compound	symmetry	case	measured	functional	remark	result
C6 N6 Pt1 Rb2	P3̄1m, No. 162	-	-	evGW@r2SCAN	-	calculated band gap 10.37 eV
intermetallic Co₃NiAl₂	Cm, No. 8	-	-	HSE06	-	magnetic moment 0.99 μB/atom
Nb2MoPt	P4/mmm	-	-	r²SCAN	-	lattice constant a 3.277 Å; lattice constant c 6.227 Å; density 11.85 g/cm³; mean distance to the nearest neighbour 2.776 Å
Bi2 Br1 Cl1 O2	-	freestanding sheet, -1% equibiaxial in-plane strain	-	HSE06	doubtful	ionization potential 7.99 eV
In3AlAs2Sb2	P-4m2	+3.6% uniaxial strain along [100], other dimensions held	-	PBEsol	-	calculated band gap 0.00 eV
Ag1 C2 N3	Pnma, No. 62	-	-	r²SCAN	-	calculated band gap 3.85 eV
LuBiO₂ (lutetium bismuth oxide)	R3̄m, No. 166	uniaxial strain ε = +1.5% along [0001]	-	SevenNet-l3i5 (machine-learned potential)	-	energy relative to the unstrained cell 2.928 meV/atom; uniaxial stress, positive in tension 3.563 GPa
SrAl2S4	I422	-	-	LDA	-	lowest optical phonon at the zone centre (negative if imaginary) 59.13 cm⁻¹
Al1 Ca1 S1 Sb1	R3m, No. 160	-	-	SCAN	doubtful: it includes the strain energy of another functional's geometry	formation energy -1.12 eV/atom
intermetallic Pd₄CoNi₄	I4/mmm, No. 139	-	-	r²SCAN	-	volume 12.7 Å³/atom
AlRuO₃ (aluminum ruthenium oxide)	Pm3̄m, No. 221	-	-	PBEsol	doubtful	formation energy -0.75 eV/atom
Sb1 Te2 Tl1	R3̄m, No. 166	under an applied pressure of 3 GPa	Sb1 Te2 Tl1 (R-3m) at ambient pressure: volume = 32.93 Å³/atom (diffraction)	r²SCAN	-	volume 31.7 Å³/atom
As3 O1 Se3	P6₃/m, No. 176	-	-	OFR2	doubtful: it includes the strain energy of another functional's geometry	formation energy -0.20 eV/atom
intermetallic Hf₄Fe₃Rh	Pmmm, No. 47	-	-	LDA	-	density of states within about 0.2 eV of the Fermi level 0.733 states/eV per atom; spin polarisation near the Fermi level 27.30 %; largest spin moment on one atom 0.351 μB
HfNi₄Zn₂Ge (hafnium nickel zinc germanide)	P4/mmm, No. 123	-	-	AM05	-	density of states within about 0.2 eV of the Fermi level 0.556 states/eV per atom
intermetallic CoFe	P3̄m1, No. 164	-	CoFe (Pm-3m): ordered moment = 2.9 μB (for Fe, ordered alloy, neutron diffraction and magnetometer)	r²SCAN	not the ground state	density of states within about 0.2 eV of the Fermi level 0.843 states/eV per atom; mean Fermi velocity 3.027 10⁵ m/s; spin polarisation near the Fermi level -69.89 %; largest spin moment on one atom 2.780 μB
V2OH2F2	C2/c	+1.2% shear strain between [010] and [001]	-	optB88-vdW	-	magnetic moment 0.57 μB/atom
YSc₂In₂N₅ (yttrium scandium indium nitride)	R3m, No. 160	uniaxial strain ε = +1.5% along [0001]	-	MACE-MPA-0 (machine-learned potential)	-	volume 12.9 Å³/atom
C6H6AlIO2	P-1	at 1 GPa	-	HSE06+D3	-	calculated band gap 3.92 eV
Co3NiIn12	Amm2	at 3 GPa	-	SG4	-	calculated band gap 0.00 eV
C₆H₄S₄	P2₁/c, No. 14	under an applied pressure of 3 GPa	-	r2SCAN+rVV10	doubtful	electron effective mass 1.07 m_e
C₇H₃ClN₂O₂	P1̄, No. 2	under an applied pressure of 1.5 GPa	-	r2SCAN+D3(BJ)-ATM	doubtful	hole mass (harmonic mean over directions) 3.529 m_e
intermetallic Co₄RuNiAl₂	Cmmm, No. 65	-	-	MACE-MPA-0 (machine-learned potential)	-	shear modulus (Hill average) 62.55 GPa; Young's modulus (Hill average) 166.8 GPa; Poisson's ratio (Hill average) 0.333; longitudinal speed of sound in a polycrystal 5.649 km/s; transverse speed of sound in a polycrystal 2.825 km/s; elastic Debye temperature 413.2 K
Cs₂NaVI₆ (cesium sodium vanadium iodide)	P3̄m1, No. 164	strained +4.5% in shear between [11̄00] and [0001]	-	WC	-	spin polarisation near the Fermi level 100 %; largest spin moment on one atom 1.992 μB